gallium arsenide (GaAs) in P63/mmc by DFT-PBE => density of states within about 0.2 eV of the Fermi level 0.443 states/eV per atom, mean Fermi velocity 8.524 10⁵ m/s, energy relative to the zinc blende structure 353.8 meV/atom
epsilon-iron, ε_biax = +1.5% in the (10-10) plane by DFT-PBEsol (remark: doubtful) => density of states within about 0.2 eV of the Fermi level 1.301 states/eV per atom, mean Fermi velocity 3.525 10⁵ m/s
RuMnP2 in P21/m, ε_biax = -1.5% in the (100) plane by DFT-r2SCAN => density of states within about 0.2 eV of the Fermi level 0.370 states/eV per atom
GaAgSeTe in Cm, under uniaxial strain of -1.6% in the [001] direction by DFT-r2SCAN => density of states within about 0.2 eV of the Fermi level 0.353 states/eV per atom, mean Fermi velocity 6.731 10⁵ m/s
Ca2AsVO6 in I4/m by DFT-PBEsol (remark: doubtful: the run may have ended in a false, metastable or unconverged electronic or spin state) => density of states within about 0.2 eV of the Fermi level 0.456 states/eV per atom, spin polarisation near the Fermi level 87.24 %, largest spin moment on one atom 1.637 μB
BaYMn2O5 in P4/mmm, -1.2% uniaxial strain along [001] by DFT-PBEsol (remark: not the ground state) => density of states within about 0.2 eV of the Fermi level 0.301 states/eV per atom, spin polarisation near the Fermi level -1.63 %, largest spin moment on one atom 3.350 μB, energy relative to the unstrained cell 0.134 meV/atom, uniaxial stress, positive in tension -0.378 GPa; vs measured: unstrained BaYMn2O5 (P4/nmm): ordered moment = 2.91 μB (for Mn, powder neutron diffraction)
Ni3PtGeSi3 in Pm by SCAN => density of states within about 0.2 eV of the Fermi level 0.270 states/eV per atom
SbTe2, ultrathin sheet by DFT-PBEsol => density of states within about 0.2 eV of the Fermi level 0.685 states/eV per atom
WTaCN in Pmm2, ε_biax = +1% in the (001) plane by TPSS => density of states within about 0.2 eV of the Fermi level 0.073 states/eV per atom
WTa2CN2 in Pm, under uniaxial strain of +2.4% in the [001] direction by r²SCAN+rVV10 => density of states within about 0.2 eV of the Fermi level 0.134 states/eV per atom
In8CdFe in C222, under +3.6% shear between [010] and [100] by DFT-PBEsol => density of states within about 0.2 eV of the Fermi level 0.571 states/eV per atom, spin polarisation near the Fermi level -29.48 %, largest spin moment on one atom 1.759 μB, energy relative to the unstrained cell 1.344 meV/atom, shear stress 0.407 GPa
Ir3PdSi2 in P-3m1, at p = 3 GPa by DFT-PBE => density of states within about 0.2 eV of the Fermi level 0.611 states/eV per atom
GaNiPdCu in F-43m by PW91 => density of states within about 0.2 eV of the Fermi level 0.542 states/eV per atom, mean Fermi velocity 5.558 10⁵ m/s
TiZrSe4 in P-3m1, lattice fixed to that of ZrTiS4 by DFT (LDA) => density of states within about 0.2 eV of the Fermi level 0.276 states/eV per atom
Ni2AsSb in P-6m2, +3% axial strain along [11-20] at fixed cross-section by DFT-PBEsol => density of states within about 0.2 eV of the Fermi level 0.585 states/eV per atom, mean Fermi velocity 5.489 10⁵ m/s, energy relative to the unstrained cell 8.591 meV/atom, uniaxial stress, positive in tension 5.633 GPa
SnGe in R-3m by DFT-r2SCAN => density of states within about 0.2 eV of the Fermi level 0.146 states/eV per atom
CuCoSi4 in R-3m by WC => density of states within about 0.2 eV of the Fermi level 0.276 states/eV per atom
GeSiCSn in Pmm2 by DFT-PBEsol => density of states within about 0.2 eV of the Fermi level 0.289 states/eV per atom, mean Fermi velocity 8.149 10⁵ m/s
Ta2CN in P3m1 by r²SCAN+D3(BJ)-ATM => density of states within about 0.2 eV of the Fermi level 0.522 states/eV per atom, mean Fermi velocity 3.671 10⁵ m/s
In4S3Te3 in R3m by r²SCAN+rVV10 => density of states within about 0.2 eV of the Fermi level 0.273 states/eV per atom
Cu3Au-type Ni3Pt, lattice fixed to that of MnNi3 by SCAN => density of states within about 0.2 eV of the Fermi level 1.156 states/eV per atom, mean Fermi velocity 2.992 10⁵ m/s, spin polarisation near the Fermi level -72.47 %, largest spin moment on one atom 0.861 μB
Au2PtPd in P-6m2 by LDA (VWN) => density of states within about 0.2 eV of the Fermi level 0.551 states/eV per atom, mean Fermi velocity 6.270 10⁵ m/s
HgAgNaO2 in I4mm, at p = 2.5 GPa by DFT-PBEsol => density of states within about 0.2 eV of the Fermi level 0.121 states/eV per atom
TaTi2VSi4 in Pmm2, at 16 GPa by optB88-vdW => density of states within about 0.2 eV of the Fermi level 0.553 states/eV per atom
LaRh3B2 in P6/mmm by MS2 => density of states within about 0.2 eV of the Fermi level 0.530 states/eV per atom
Ni4AgPdSn2 in R3m by LAK => density of states within about 0.2 eV of the Fermi level 0.597 states/eV per atom
PdPtFe2 in Cmmm, at p = 4 GPa by DFT (LDA) => density of states within about 0.2 eV of the Fermi level 0.659 states/eV per atom, mean Fermi velocity 4.295 10⁵ m/s, spin polarisation near the Fermi level -41.33 %, largest spin moment on one atom 2.828 μB
PbAu2PSb in Amm2, lattice fixed to that of Au2GePSb by DFT-PBE => density of states within about 0.2 eV of the Fermi level 0.265 states/eV per atom
NbSn2Se3Te3 in P3m1 by PBE+D3(BJ) => density of states within about 0.2 eV of the Fermi level 0.597 states/eV per atom
Ti2InN in P63/mmc, +1.5% uniaxial strain along [0001] by DFT-PBEsol => density of states within about 0.2 eV of the Fermi level 0.510 states/eV per atom
AuSn2Sb2 in Aea2, -2% biaxial strain in the (001) plane by DFT-r2SCAN (remark: doubtful: it relaxed to a cell whose proportions differ from the given one's by over 8%) => density of states within about 0.2 eV of the Fermi level 0.421 states/eV per atom, mean in-plane stress, positive in tension 1.502 GPa
titanium diselenide (TiSe2) in P42/nmc by GFN1-xTB (tight binding) (remark: doubtful: it relaxed to a cell whose proportions differ from the given one's by over 8%) => density of states within about 0.2 eV of the Fermi level 3.378 states/eV per atom